Q: What does r²SCAN+U give for Ca3Fe2Si3O12 (space group Ia-3d)?
A: The bulk modulus is 155 GPa.
Experimentally, Ca3Fe2Si3O12 (Ia-3d) has a bulk modulus of 157 GPa (andradite garnet, adiabatic).

Q: What does RPBE give for C2GeTi3 (space group P6_3/mmc)?
A: The bulk modulus is 165 GPa.
Experiment gives it a bulk modulus of 186 GPa (300 K, ultrasonic pulse echo).

Task: estimate the BEEF-vdW result for rutile F2Fe.
Answer: bulk modulus 88 GPa
In experiments on it, the bulk modulus is 101 GPa (rutile, ultrasonic).

Q: What does r2SCAN give for hcp Ti?
A: The bulk modulus is 118 GPa.
When Ti (P63/mmc) is measured, the bulk modulus is 105.1 GPa (α (hcp)).

Task: estimate the HSEsol, Reuss's bound, as under hydrostatic pressure result for spherocobaltite (CCoO3).
Answer: bulk modulus 136 GPa
Experimentally, CCoO3 (R-3c) has a bulk modulus of 125 GPa.

Task: estimate the RPA result for rutile MnF2 (space group P42/mnm) (on the r2SCAN+U structure).
Answer: bulk modulus 98 GPa
Experiment gives MnF2 (P42/mnm) a bulk modulus of 87.99 GPa (rutile, 298 K, adiabatic, Hill average from single-crystal elastic constants, resonance).

Task: estimate the optB88-vdW result for β-FeB (space group Pnma).
Answer: bulk modulus 285 GPa
As measured, it has a bulk modulus of 248 GPa (powder, X-ray diffraction in a diamond anvil cell to 24 GPa).

Task: estimate the HSEsol result for rock-salt ZrN (space group Fm-3m).
Answer: bulk modulus 289 GPa
Experiment gives it a bulk modulus of 248 GPa.

Q: What does PBE+D3 give for hcp Tc?
A: The bulk modulus is 319 GPa.
Experimentally, it has a bulk modulus of 281 GPa.

Q: What does BLYP give for cubic CaF3Rb?
A: The bulk modulus is 46 GPa.
Experimentally, it has a bulk modulus of 50.33 GPa (cubic perovskite, 298 K, adiabatic, from single-crystal elastic constants, ultrasonic pulse).

Task: estimate the rev-vdW-DF2 result for AlO3Pr (space group R-3c).
Answer: bulk modulus 195 GPa

Task: estimate the optB86b-vdW result for CaO3Pt (space group Cmcm).
Answer: bulk modulus 161 GPa

Task: estimate the revPBE+D3 result for CSnZr2 MAX phase (space group P6_3/mmc).
Answer: bulk modulus 143 GPa

Task: estimate the vdW-DF3-opt2 result for BaV2O6·H2O (space group P2_12_12_1).
Answer: bulk modulus 35 GPa

Task: estimate the r²SCAN+D4 result for cubic O2Th.
Answer: bulk modulus 203 GPa
Experiment gives it a bulk modulus of 193 GPa (fluorite, single crystal, from stiffness constants).

Q: What does rVV10, under hydrostatic pressure give for huanzalaite (MgO4W)?
A: The bulk modulus is 140 GPa.
In experiments on it, the bulk modulus is 160 GPa (wolframite, powder, high-pressure x-ray diffraction).

Task: estimate the r2SCAN result for gillespite I (BaFeO10Si4).
Answer: bulk modulus 89 GPa
In the lab, BaFeO10Si4 (P4/ncc) shows a bulk modulus of 62 GPa (gillespite I (tetragonal), single crystal, isothermal, static compression).

Task: estimate the vdW-DF3-opt2 result for NaCl-type SeSr.
Answer: bulk modulus 45 GPa
Experimentally, it has a bulk modulus of 46.7 GPa (298 K, isothermal).

Task: estimate the revPBE result for cubic Laves phase Al2La.
Answer: bulk modulus 64 GPa
In experiments on it, the bulk modulus is 69 GPa.

Task: estimate the optB88-vdW, under hydrostatic pressure result for tetragonal spinel Mn3O4.
Answer: bulk modulus 126 GPa
In experiments on it, the bulk modulus is 137 GPa (hausmannite, powder, isothermal, pressure derivative assumed 4, static compression).

Q: What does PBE0 give for sillenite-type Bi12O20Si?
A: The bulk modulus is 59 GPa.
Measurements on it find a bulk modulus of 63 GPa (powder, synchrotron X-ray diffraction under pressure).

Q: What does HSEsol give for matlockite-type BaClF (space group P4/nmm)?
A: The bulk modulus is 49 GPa.
Experiment gives it a bulk modulus of 45 GPa (powder, high-pressure X-ray diffraction).

Task: estimate the AM05 result for CsCl-type CsI (space group Pm-3m).
Answer: bulk modulus 10 GPa
In the lab, it shows a bulk modulus of 12.6 GPa.

Q: What does PBE+D3 give for Cr3C2 (space group Pnma)?
A: The bulk modulus is 340 GPa.
Measurements on it find a bulk modulus of 292 GPa (powder, synchrotron XRD in a diamond anvil cell to 44.5 GPa).

Task: estimate the PBE+D3 result for CeS (space group Fm-3m).
Answer: bulk modulus 95 GPa
In the lab, it shows a bulk modulus of 82 GPa.

Q: What does revTPSS give for α-O3Ti2?
A: The bulk modulus is 225 GPa.
In experiments on it, the bulk modulus is 206 GPa (powder, synchrotron X-ray diffraction in a diamond anvil cell).

Q: What does r²SCAN0 give for rhombohedral BiFeO3?
A: The bulk modulus is 101 GPa.
As measured, it has a bulk modulus of 100 GPa (powder, synchrotron XRD in a diamond anvil cell at room temperature).

Task: estimate the r2SCAN result for scheelite-type PbWO4 (space group I41/a).
Answer: bulk modulus 76 GPa
In the lab, it shows a bulk modulus of 64 GPa (scheelite type, 298 K, K' fixed at 4).

Task: estimate the MS2 result for CCr2Ge MAX phase.
Answer: bulk modulus 168 GPa
Experimentally, CCr2Ge (P63/mmc) has a bulk modulus of 182 GPa (MAX phase).

Q: What does BEEF-vdW give for h-HoMnO3?
A: The bulk modulus is 148 GPa.

Task: estimate the optB86b-vdW result for GaP.
Answer: bulk modulus 80 GPa
Experiment gives GaP (F-43m) a bulk modulus of 89 GPa (cubic).

Q: What does optB88-vdW give for tetragonal zircon BiO4V?
A: The bulk modulus is 118 GPa.
In experiments on BiO4V (C2/c), the bulk modulus is 150 GPa.